Computed values

## ScIn4GaN6 (C2/m, no. 12)
PBEsol results
CBM effective mass: 0.10 m_e

## SrLi2GeS2Se2 (C2, no. 5)
PET-OMat-S (machine-learned potential) results
lowest zone-center optical phonon frequency (negative if imaginary): 80.11 cm-1

## BiTaO4 (I41/a)
HSE06 results
calculated minimum vertical band gap: 4.835 eV
experiment: BiTaO4 (P-1): band gap = 2.77 eV (powder, UV-visible diffuse reflectance)

## GaAl5P6 (P-4m2), at 3 GPa
GFN1-xTB (tight binding) results
volume: 21 Å³/atom

## Cu2TlAlSe2S2 (P1, no. 1)
rev-vdW-DF2 results
remark: doubtful: it includes the strain energy of another functional's geometry
formation energy from the elements: -0.5 eV per atom

## hcp Cd, uniaxial [11-20] strain of -1.5%
PBEsol results
remark: doubtful
average electron speed at the Fermi level: 11.88 10⁵ m/s
strain-induced change in total energy: 1.074 meV atom⁻¹

## BiSc3Te6 (R3m, no. 160)
TASK results
direction-averaged hole mass m_h (harmonic mean): 0.631 m_e

## ScTlSnBr6 (P312, no. 149)
SevenNet-l3i5 (machine-learned potential) results
VRH shear modulus G: 3.15 GPa
isotropic Young's modulus in the Voigt–Reuss–Hill (VRH) scheme: 8.63 GPa
second-order elastic constant C11: 21.52 GPa
second-order elastic constant C12: 16.12 GPa
second-order elastic constant C13: 8.41 GPa
second-order elastic constant C33: 9.19 GPa

## CeOHI (R-3m, no. 166)
HSE06+D3(BJ) results
bulk modulus: 55 GPa

## RbMgAsCl6 (P312, no. 149)
r2SCAN results
volume: 30 Å³/atom

## FeB-type TiSi (Pnma), -1% biaxial strain in the (001) plane
optB86b-vdW results
density of electronic states g(E) within roughly 0.2 eV on either side of the Fermi level: 0.310 states/eV per atom
strain-induced change in total energy: 3.104 meV atom⁻¹
⟨σ_∥⟩ (tension positive): -3.356 GPa

## LiSrSb (P4/nmm, no. 129)
r2SCAN results
direction-averaged hole mass m_h (harmonic mean): 0.304 m_e

## Ga5As4Sb (Imm2, no. 44)
PBEsol0 results
calculated E_gap: 1.4 eV

## IrPtSi2 (Pmc2_1, no. 26)
BEEF-vdW results
volume: 15 Å³/atom

## Pb2SeTe (R-3m, no. 166)
PBEsol results
remark: without LO-TO splitting
highest Γ-point phonon frequency: 123 cm-1

## BaAu3Ga (I4mm, no. 107)
TM results
volume: 23 Å³/atom